| Crystal | Symmetry | System | measured | Method | Remark | Result |
|---|---|---|---|---|---|---|
| ionizing collision of an electron with a free AuS molecule yielding Au + S⁺ + 2e | - | - | - | B2GP-PLYP-D3(BJ)//ωB97X-D3(BJ) | not checked against measurements; includes a large, rough spin-orbit shift | minimum energy thermochemically required for the reaction at 0 K 12.91 eV |
| H-terminated Si(111) | - | reaction SnCl4(g) + H* → SnCl3* + HCl(g) (exchange with a surface group; the two bonds swap partners) at a surface Si atom, A<sub>cell</sub> = 1.15 nm² | - | transition-state theory on rev-vdW-DF2//r2SCAN+rVV10 | not checked against measurements; other bonds change too | log10 of the first-order rate constant in s⁻¹ for barrier crossing from the adsorbed state at 800 °C 5.8; log10 of the first-order rate constant in s⁻¹ for barrier crossing from the adsorbed state at 1000 °C 6.9 |
| Lu-substituted wurtzite Al<sub>0.83</sub>Sc<sub>0.17</sub>N (4.17% cation-site substitution) | - | unstressed, disorder represented by a single Al<sub>38</sub>Sc<sub>8</sub>Lu<sub>2</sub>N<sub>48</sub> quasirandom cell | - | r2SCAN+rVV10 | the same calculation in HSE06 missed its lab check | theoretical band-gap energy (counting any defect levels) 4.18 eV |
| CH2CHCHC adsorbed on Si-terminated hexagonal MoSi2(10-11) | - | - | - | optB88-vdW//rev-vdW-DF2 | the same calculation in rev-vdW-DF2 missed its lab check | formation energy referenced to gas-phase CH<sub>4</sub> and H<sub>2</sub> 4.11 eV |
| vacant O site with 2 hydrogen atoms introduced, located close to where amorphous Al<sub>2</sub>O<sub>3</sub> meets the (001) face of bixbyite In<sub>2</sub>O<sub>3</sub> | - | distance from interface 1 into the amorphous Al<sub>2</sub>O<sub>3</sub>: 0.1 Å | - | TASK | one site in one model; the passivant doesn't stay bonded at the defect; the defect moves or rebonds away from this site; includes a wider rearrangement of the stack; an unsure charge correction; its depth differs with its charge; the same calculation in HSE06 missed its lab check | ε(+4/+2) relative to the valence band maximum of bixbyite In<sub>2</sub>O<sub>3</sub> 2.33 eV |
| the reaction Zr(CH3)* → Zr(CH2)* + H* on Si-terminated ZrSi2(021) (axes c < a < b) | - | - | - | harmonic transition-state theory on r2SCAN+rVV10//rev-vdW-DF2 | the same calculation in rev-vdW-DF2 missed its lab check on barriers; the barrier may be too low, as DFT didn't follow the whole path | log10 of the rate constant of the forward reaction in s⁻¹ at 200 °C 0.3; log10 of the rate constant of the forward reaction in s⁻¹ at 300 °C 2.1; log10 of the rate constant of the forward reaction in s⁻¹ at 400 °C 3.5; log₁₀(k_−1/s⁻¹), reverse step, per site with θ = 1 for each reacting adsorbate, T = 300 °C 1.8 |
| bare TiN(100) | - | bis(ethylcyclopentadienyl)ruthenium adsorbed on a full inhibitor layer of 1-hexyne (bound by BuCCH → C6H9* + ½ H2; 5.6 per nm²), 1.78 nm² cell | - | r2SCAN+rVV10 | - | minimum molecule–inhibitor H–H distance 2.26 angstrom; Δz of the precursor's Ru from the undisturbed layer's top heavy atom, positive above it 3.1 angstrom; net charge of the adsorbed molecule by Bader charge analysis 0.01 e |
| otherwise clean AlAs(110) | - | reaction PH3(g) + CH3* → PH2* + CH4(g) (exchange with a surface group; the molecule's H atom bonds to the surface group's C atom, and the rest of the molecule stays on the surface) at a surface Al atom, a neighbouring As bears H, 1.36 nm² cell | - | HSE06-D3(BJ)//r2SCAN+rVV10 | not checked against measurements | barrier height referenced to the adsorbed state 1.11 eV; apparent barrier referenced to separated reactants -0.17 eV; ΔE‡_rev (adsorbed products) 0.87 eV |
| decomposition of adsorbed BH<sub>2</sub>N(C(CH<sub>3</sub>)(NCH<sub>3</sub>))(CH<sub>3</sub>) to adsorbed BHN(C(CH<sub>3</sub>)(NCH<sub>3</sub>))(CH<sub>3</sub>) and adsorbed H over Ru(10-15) | - | - | - | harmonic transition-state theory on optB88-vdW//rev-vdW-DF2 | the same calculation in rev-vdW-DF2 missed its lab check on barriers | log10 of the rate constant of the forward reaction in s⁻¹ at 200 °C 11.8; log10 of the rate constant of the forward reaction in s⁻¹ at 300 °C 12.0; log10 of the rate constant of the forward reaction in s⁻¹ at 400 °C 12.2; log10 of the reaction probability per gas-surface collision at 300 °C 0.0 |
| clean tungsten (110) surface | - | reaction [C6H5N]H* + HfCp2Cl2 → [C6H5N]Hf(C5H5)2Cl* + HCl (HfCp2Cl2 = dichlorobis(cyclopentadienyl)hafnium) at a full inhibitor layer of aniline (bound by aniline → C6H6N* + ½ H2; 2.0 per nm²), 10 Pa gas pressure, 1.48 nm² cell | - | transition-state theory on r2SCAN+rVV10 | not checked against measurements; from a constrained structure, not a true saddle; with estimated vibrations | log₁₀ of the net reaction rate per surface site (s⁻¹) at 150 °C, side reactions ignored -1.1; log₁₀ of the net reaction rate per surface site (s⁻¹) at 250 °C, side reactions ignored -1.3; log₁₀ of the net reaction rate per surface site (s⁻¹) at 350 °C, side reactions ignored -1.3 |
| Sigma-3 (7 7 -11)/(-5 -5 13)[1-10] asymmetric tilt grain boundary in face-centered cubic Rh | - | - | - | r2SCAN | not checked against measurements | separation energy 4.08 J m⁻² |
| the reaction CH3C* → CH3* + C* on Si-terminated TaSi2(10-12) | - | - | - | rev-vdW-DF2 | this method missed its lab check; the surface itself rearranges | E<sub>a</sub> from the adsorbed reactant 2.03 eV |
| methylated amorphous SiO2 (a model of SiOCH), with 2.8 Si-CH3 and 1.4 OH per nm² | - | reaction OH* + HexSH → C6H13S* + H2O (HexSH = hexanethiol), 1.45 nm² cell | - | optB88-vdW//r2SCAN+rVV10 | r2SCAN+rVV10 missed its lab check on barriers; one patch of a glass that a learned potential made; the slab may have a lower form | surface reaction barrier starting from the adsorbed state 1.79 eV; transition-state energy referenced to the reactants at infinite separation 0.67 eV |
| oxygen vacancy near the a-HfO<sub>2</sub>/a-Al<sub>2</sub>O<sub>3</sub> interface | - | interface 2, depth 5.1 Å into a-Al<sub>2</sub>O<sub>3</sub>, 3 aluminum neighbors | - | r2SCAN | one site in one model; shallow levels aren't counted; a lower structure may be missing | stable charge state at the VBM of amorphous HfO<sub>2</sub> 2 e; equilibrium defect charge in the n-type limit, E<sub>F</sub> = E<sub>C</sub> of amorphous HfO<sub>2</sub> 0.00 e |
| gas-phase ion-pair formation e⁻ + 2-C5F8 → CF3CFCCCF3⁺ + F⁻ + e⁻ | - | parent molecule: octafluoro-2-pentyne | - | PBE0-D3(BJ)//ωB97X-D3(BJ) | not checked against measurements | minimum energy thermochemically required for the reaction at 0 K 10.32 eV |
| non-crystalline In–Ga–Zn oxide with [In]:[Ga]:[Zn] = 3:1:2 | - | O atom (bonded to 2 In and 1 Ga; 3.05 Å from the defect) at interstitial H (charge -1; as H on metal; nearest metals In at 1.7 Å, In at 3.1 Å, In at 3.3 Å, Ga at 3.6 Å and Zn at 3.7 Å) | - | r2SCAN | not checked against measurements; a learned potential made the glass; usually not the lowest form at this charge; without the cell's charged background, about 0.2 eV higher per unit of positive charge; with the core hole its sign may differ | O 1s XPS binding energy shift (initial-state approximation) referenced to the mean of all O sites in the defect-free film -0.12 eV; ΔE<sub>B</sub>(O 1s, initial state) with respect to the same site in the defect-free cell -0.05 eV |
| reaction WHF<sub>2</sub>(g) + e⁻ → WHF(g) + F⁻(g) | - | - | - | ωB97M-V//ωB97X-D3(BJ) | not checked against measurements; a ground state's spin is unsure | minimum energy thermochemically required for the reaction at 0 K 2.55 eV |
| the gas-phase ligand exchange MoO2Br2 + SiH2Cl2 → MoO2BrCl + SiH2BrCl | - | - | - | ωB97M-V//ωB97X-D3(BJ) | not checked against measurements | ΔH‡(298 K) relative to separated reactants on the singlet surface 102.9 kJ/mol |
| β-Si<sub>3</sub>N<sub>4</sub> | - | nitrogen vacancy (V<sub>N</sub>), N site with Si coordination number 3 and average bond distance 1.73 Å, supercell moment 1 μB for charge +2, 0 μB for charge +1 | - | DD-r2SCAN | one charge is never the lowest (negative U) | ΔQ (+2/+1) 2.91 amu^½ Å; max. atomic displacement, +2/+1 0.30 angstrom |
| chlorine-modified NiSi(010) (initially bare, 14.2 adsorbed Cl/nm², Pnma indexing with b as the smallest lattice constant) | - | 1.13 nm² slab cell | - | r2SCAN+rVV10 | a rebuilt layer, which a real surface needn't reach; from a provisional projection; the starting surface has a lower form | baseline mean ICOHP per surviving Ni–Si back bond, prior to modification, surface Ni that goes on to bond 1 added Cl -1.99 eV; back-bond strength as mean ICOHP after modification, intact Ni–Si bonds of surface Ni bonded to 1 added Cl -2.07 eV |
| adsorbed CH<sub>2</sub>CCC on Sc–Si-terminated ScSi(010) (lattice constants ordered c < a < b) | - | - | - | r2SCAN+rVV10//rev-vdW-DF2 | the same calculation in rev-vdW-DF2 missed its lab check | formation energy referenced to gas-phase CH<sub>4</sub> and H<sub>2</sub> 6.11 eV |
| WCoB | Pnma | axes b < a < c | a = 5.745, b = 3.203, c = 6.652 Å (diffraction, on the paper's own axes) | r2SCAN | - | lattice parameter a 5.695 angstrom; b lattice parameter 3.232 angstrom; c 6.572 angstrom |
| Zr5Te4 | I4/m | r2SCAN structure | - | r2SCAN + Boltzmann transport with a constant mean free path | this method missed its lab check; a component's sign depends on the scattering that is assumed; the bands' parts of the mean Hall coefficient nearly cancel, so unequal scattering could change even its sign | ordinary Hall coefficient for B ∥ a and ω<sub>cτ</sub> ≪ 1 at 295 K (R<sub>H</sub> < 0 for electrons) -0.287 ×10⁻¹⁰ m³/C; ordinary part of the weak-field Hall coefficient at 295 K for H//c (R<sub>H</sub> < 0 if electron-like) 4.71 ×10⁻¹⁰ m³/C; ordinary Hall coefficient R<sub>0</sub> in the weak-field limit at 295 K, averaged over directions (negative for electron-like carriers) 1.38 ×10⁻¹⁰ m³/C |
| ordered Hf<sub>0.5</sub>Zr<sub>0.5</sub>O<sub>2</sub> | Pc | fluorine–magnesium defect pair (F<sub>O</sub>–Mg<sub>Hf</sub>), polar orthorhombic phase, Hf and Zr in alternate (001) planes, charge -1, on the O site with 2 Hf at 2.04 to 2.13 Å and 1 Zr at 2.17 Å, atom: F with 1 Mg at 2.09 Å, 1 Hf at 2.25 Å, 1 Zr at 2.29 Å and 3 O at 2.52 to 2.68 Å, part of the defect | - | PBEsol ΔSCF on r2SCAN geometries | such values missed their lab check, which had only other elements | F 1s XPS chemical shift vs. F on the O site (q = +1) -0.84 eV |